DFT results

Ba1 Fe2 Se3 [No. 62] / HSE06 / volume 26.1 Å³ per atom [experiment: volume = 24.50 Å³/atom (5 K, diffraction)]
iridarsenite (IrAs2) [No. 14] / r2SCAN / energy of formation -0.56 eV per atom
monoclinic TaNi3 / BEEF-vdW / lattice constant a 4.563 Å / lattice constant b 5.147 Å / lattice constant c 8.683 Å / cell angle β 100.80 degrees [experiment: a = 4.532, b = 5.125, c = 8.632 Å (quoted cell, on the paper's own axes)]
titanite-type CaSi2O5 / r2SCAN / lattice constant a 6.355 Å / lattice constant b 8.393 Å / lattice constant c 6.561 Å / cell angle β 113.35 degrees [experiment: a = 6.342 Å (single crystal, single-crystal X-ray diffraction at room pressure, on the paper's own axes)]
defect chalcopyrite CdIn2Te4 [I-4] / BEEF-vdW / volume 38.0 Å³ per atom [experiment: volume = 34.10 Å³/atom (diffraction)]
La10 O1 Se14 [No. 142], on the r2SCAN+rVV10 structure / PBE0 / calculated least direct gap 3.00 eV
Co1 Ga3 [No. 136] / PBEsol / spin moment of Co 0.00 μB
alpha-NbO2 [I41/a] / r2SCAN (remark: of the electrons alone, at long wavelengths) / refractive index 3.12 / birefringence 0.0349
Ga4 Mn1 [No. 229] / PBE+D3 / spin moment of Mn 1.10 μB [experiment: ordered moment = 0.8 μB (cubic PtHg4 type, for Mn, 1.5 K, neutron powder diffraction)]
TiOBr [Pmmn], on the r2SCAN+U+rVV10 structure / HSE06 / calculated least direct gap 2.32 eV [experiment: band gap = 2.0 eV (single crystal, transmittance edge)]
Al1 Au2 Hf1 [No. 225] / HSE06 / volume 17.8 Å³ per atom
skutterudite PrRu4P12 / AM05 / energy of formation -0.75 eV per atom
CrB-type NiB / BLYP / energy of formation -0.11 eV per atom [experiment: formation enthalpy = -46.4 kJ/mol (orthorhombic, 298 K)]
KOs2O6 [Fd-3m] / HSE06+D3 / net moment 0.11 μB per atom
gamma-CuTi-type TiAg / r2SCAN0 / lattice constant a 2.892 Å / lattice constant c 8.167 Å [experiment: a = 4.11 Å (tP4)]
brannerite-type MgV2O6 / BEEF-vdW (remark: it relaxed far from the starting structure) / lattice constant a 10.361 Å / lattice constant b 3.153 Å / lattice constant c 8.495 Å / cell angle β 112.15 degrees [experiment: a = 9.28, b = 3.501, c = 6.731 Å (powder, X-ray diffraction, on the paper's own axes)]